When NbAs (I41md) (-1.5% uniaxial strain along [100]) is calculated with PBE, the volume per atom is 17.9 A^3/atom. As measured, unstrained NbAs (I41md) has a volume of 17.39 Å³/atom (diffraction).

When AsF5 (I4/m) (+1.6% biaxial strain in the (001) plane, other dimensions held) is calculated with r²SCAN+D4, the E(ε) − E(0) is 0.476 meV/atom and the mean in-plane stress σ_∥ (positive = tensile) is 0.353 GPa.

We ran PBEsol on elpasolite InKRb2F6 (biaxially strained by +2.4% in the (001) plane) and found that its hole effective mass m_h* harmonically averaged over directions is 2.221 m0, its E(ε) − E(0) is 4.448 meV/atom and its mean in-plane stress σ_∥ (positive = tensile) is 1.823 GPa.

We ran optB88-vdW on NiCo2Ru (P4/mmm, tetragonal) and found that its magnetic moment is 0.91 μ_B/atom.

We ran PBE on AlGa2Sb3 (P3m1, trigonal) and found that its conduction-band effective mass is 0.02 m0.

When W4S5Se3 (Cm, monoclinic) (Cm atomic arrangement with 40% mixed pairs) is calculated with PET-MAD-S 1.6+D3(BJ) (machine-learned potential), the relative energy vs. the Cm ordering with 35% heteroatomic pairs is -1.777 meV/atom.

We ran PBE on Al2AsSb (R3m) (+1.5% biaxial strain in the (0001) plane, other dimensions held) and found that its mean NN distance is 2.563 Å, its smallest first-neighbour distance of antimony is 2.663 Å and its longest Sb bond length in the first coordination shell is 2.705 Å.

We ran rigid-ion Morse (force field) on kappa-alumina and found that its volume per atom is 8.7 A^3/atom. In the lab, it shows a volume of 8.97 Å³/atom (diffraction).

We ran GW (G₀W₀@PBEsol) on AlGaIn2O6 (P-6m2, hexagonal) (at a pressure of 2 GPa) and found that its calculated E_g (direct) is 4.209 eV.

When 1T-HfSe2 (P-3m1) (+1.5% biaxial strain in the (0001) plane) is calculated with CHGNet 0.3.0+D3(BJ) (machine-learned potential), the volume per atom is 24.3 A^3/atom.

We ran PBE on GaInSc2O6 (Cm, monoclinic) and found that its lowest q = 0 optical phonon frequency ν_opt (minus sign if imaginary) is 90.59 cm-1.

When In2BP2As (Imm2, orthorhombic) is calculated with PBEsol (remark: without LO-TO splitting), the ω_max(Γ) is 698 cm-1.

When Hg2Cd3S2Te3 (Cm, monoclinic) is calculated with LDA, the heat of formation is -0.34 eV per atom.

When Mg3Cd3Zn2O8 (Pmm2) (+3% biaxial strain in the (001) plane) is calculated with MACE-MPA-0 (machine-learned potential), the E(ε) − E(0) is 14.41 meV/atom and the mean in-plane stress σ_∥ (positive = tensile) is 6.660 GPa.

We ran PBE on CoSb3 (Im-3) (+0.5% uniaxial strain along [111]) and found that its E(ε) − E(0) is 0.217 meV/atom and its uniaxial stress (+ tensile, − compressive) is 0.623 GPa.

When Co2NiAg (P3m1) (+0.5% uniaxial strain along [0001]) is calculated with PET-OMat-S (machine-learned potential), the volume per atom is 12.7 A^3/atom.

When bismuth scandate (Pm-3m, cubic) is calculated with MACE-MPA-0 (machine-learned potential), the heat of formation is -2.19 eV per atom.

When HfZrN2O (Cm) (+3% biaxial strain in the (010) plane) is calculated with LDA, the conduction-band effective mass is 1.87 m0.

When SnSi2O6 (C2, monoclinic) (at a pressure of 4 GPa) is calculated with PBE0@PBE, the calculated E_g (direct) is 6.285 eV.

When NbVO4 (Cmmm, orthorhombic) (biaxially strained by +0.8% in the (001) plane) is calculated with PBEsol, the longest Nb bond length in the first coordination shell is 2.007 Å and the relative change in the (001) interplanar spacing is -0.724 %.

We ran optB88-vdW on iridium and found that its bulk modulus is 343 GPa. When it is measured, the bulk modulus is 383 GPa (fcc, powder, 300 K, diamond-anvil cell x-ray diffraction).

We ran PET-OMAD-S (machine-learned potential) on zirconium disulfide (Pca2_1, orthorhombic) (uniaxial strain ε = -1.5% along [100]) and found that its volume per atom is 19.4 A^3/atom.

When NiAl (P4/nmm) (on the lattice of NiCu) is calculated with PBEsol, the ρ_0λ within the basal plane is 6.245 10⁻¹⁶ Ω m² and the ρλ along the c-axis is 9.881 10⁻¹⁶ Ω m².

We ran PBEsol on AlY2As3 (P-6m2, hexagonal) and found that its a-axis length is 3.924 Å, its cell parameter along the c axis is 10.10 Å, its ρ_calc is 5.294 g/cm3 and its mean NN distance is 2.799 Å.